Computed values

Q: What does r2SCAN meta-GGA give for diindium triselenide in P2₁/m?
A: The average volume per atom is 29.0 Å^3/atom.
When In2Se3 (R-3m) is measured, the volume is 27.85 Å³/atom (diffraction).

Q: What does r2SCAN meta-GGA give for NaLiMgGeO4 in Pc?
A: The average volume per atom is 12.0 Å^3/atom.

Q: What does r2SCAN+rVV10 give for In4SeCl2 in Cc?
A: The average volume per atom is 27.5 Å^3/atom.

Q: What does r2SCAN+rVV10 give for rutile MgF2 in P42/mnm?
A: The average volume per atom is 10.7 Å^3/atom.
Measurements on it find a volume of 10.73 Å³/atom (diffraction).

Q: What does r2SCAN+D3 give for sodamide in Pmmn?
A: The average volume per atom is 9.0 Å^3/atom.
In the lab, NaNH2 (Fddd) shows a volume of 11.79 Å³/atom (diffraction).

Task: estimate the r2SCAN meta-GGA result for SnPd₆MgB in F-43m.
Answer: average volume per atom 14.9 Å^3/atom

Task: estimate the r2SCAN meta-GGA result for SnPdSm in Pnma.
Answer: average volume per atom 22.9 Å^3/atom
Experiment gives SnPdSm (Pnma) a volume of 22.48 Å³/atom (diffraction).

Task: estimate the r2SCAN meta-GGA result for NaKO in F-43m.
Answer: average volume per atom 18.1 Å^3/atom

Q: What does r2SCAN meta-GGA give for Al₅NiLi in P4/mmm?
A: The average volume per atom is 15.3 Å^3/atom.

Q: What does r2SCAN+rVV10 give for potassium hexahydridoplatinate in Fm-3m?
A: The average volume per atom is 14.4 Å^3/atom.

Task: estimate the r2SCAN meta-GGA result for GaPtBa₂ in Amm2.
Answer: average volume per atom 32.5 Å^3/atom

Q: What does r2SCAN+rVV10 give for Ga₂SrP₂ in P6₃/mmc?
A: The average volume per atom is 22.1 Å^3/atom.

Task: estimate the r2SCAN+rVV10 result for Cu₂NaS₂ in P-3m1.
Answer: average volume per atom 16.7 Å^3/atom

Q: What does r2SCAN meta-GGA give for high-temperature monoclinic bismuth(III) phosphate?
A: The average volume per atom is 13.6 Å^3/atom.
Measurements on it find a volume of 13.44 Å³/atom (diffraction).

Task: estimate the rev-vdW-DF2 result for Pd₃BaTe₂ in P321.
Answer: average volume per atom 27.0 Å^3/atom

Q: What does r2SCAN+rVV10 give for MgCuCsTe₂ in P2/m?
A: The average volume per atom is 31.0 Å^3/atom.

Task: estimate the r2SCAN meta-GGA result for SrGa2Br6 in Pnma.
Answer: average volume per atom 32.6 Å^3/atom

Task: estimate the r2SCAN+U result for MoSc₂O₆ in P321.
Answer: average volume per atom 11.6 Å^3/atom

Task: estimate the r2SCAN meta-GGA result for YSeF in P63/mmc.
Answer: average volume per atom 21.4 Å^3/atom
As measured, YSeF (Pnma) has a volume of 21.28 Å³/atom (diffraction).

Q: What does r2SCAN meta-GGA give for Rh3S8 in R-3?
A: The average volume per atom is 16.7 Å^3/atom.

Task: estimate the HSE06 hybrid DFT result for Pd2OCl2 in I41/amd.
Answer: average volume per atom 20.2 Å^3/atom

Task: estimate the r2SCAN meta-GGA result for In₃MgSr in I-4m2.
Answer: average volume per atom 27.9 Å^3/atom

Task: estimate the r2SCAN+rVV10 result for SrLi₃GeN₂ in P2₁/m.
Answer: average volume per atom 13.0 Å^3/atom

Q: What does r2SCAN meta-GGA give for beryllium metaphosphate in P4₃2₁2?
A: The average volume per atom is 11.7 Å^3/atom.
In experiments on BeP2O6 (P21/c), the volume is 11.51 Å³/atom (diffraction).

Q: What does r2SCAN meta-GGA give for LiNbO3-type zinc metastannate in R3c?
A: The average volume per atom is 11.2 Å^3/atom.

Q: What does DFT-LDA give for Cu₂BaGeAs in I4mm?
A: The average volume per atom is 18.7 Å^3/atom.

Task: estimate the r2SCAN meta-GGA result for Li2ZnGe3 in Pmn21.
Answer: average volume per atom 16.9 Å^3/atom

Q: What does r2SCAN+rVV10 give for AgCsTeBr in P4/nmm?
A: The average volume per atom is 35.6 Å^3/atom.

Task: estimate the r2SCAN meta-GGA result for Y3Tl4Ge in I4/mcm.
Answer: average volume per atom 25.6 Å^3/atom

Task: estimate the r2SCAN meta-GGA result for caesium phosphate in R3.
Answer: average volume per atom 22.5 Å^3/atom

Q: What does r2SCAN meta-GGA give for Ga₆Ge₂SiS₃ in Pna2₁?
A: The average volume per atom is 21.9 Å^3/atom.

Task: estimate the r2SCAN+rVV10 result for Pt₂La₂I in P6₃/mmc.
Answer: average volume per atom 29.2 Å^3/atom